Computed values

When GaAl4N2Sb3 (I-4m2) is calculated with SG4, the heat of formation is -0.13 eV atom⁻¹. When AlB2-type ScB2 (P6/mmm) (+0.8% isotropic strain within the (0001) plane) is calculated with GGA-PBEsol, the V/N is 10.0 A^3/atom. When unstrained ScB2 (P6/mmm) is measured, the volume is 10.08 Å³/atom (diffraction). When ordered Zn0.5Cd0.5HOCl (P3m1) is calculated with r2SCAN meta-GGA, the heat of formation is -1.27 eV atom⁻¹. When HfRuFeGe (hafnium ruthenium iron germanide) (F-43m) is calculated with r2SCAN meta-GGA, the highest phonon frequency at q = 0 for the cell used in the calculation is 253.4 1/cm. When the Cu-Au-Ag-In compound CuAu2AgIn (P3m1) is calculated with r²SCAN+rVV10, the heat of formation is -0.01 eV atom⁻¹. We ran MACE-MPA-0+D3(BJ) (machine-learned potential) on CaH2CdO2Cl2 (P3m1) (remark: without LO-TO splitting) and found that its ω_max(Γ) is 3629 1/cm. We ran PBEsol+U on ZnHfS3 (R-3c) and found that its effective mass of electrons is 0.39 mₑ. We ran r2SCAN meta-GGA on the Rh-Al compound RhAl (P4/mmm) (in the unit cell of AgAl) and found that its product of resistivity and electron mean free path in the ab plane is 10.30 10⁻¹⁶ Ω m² and its ρλ product along [001] is 6.479 10⁻¹⁶ Ω m².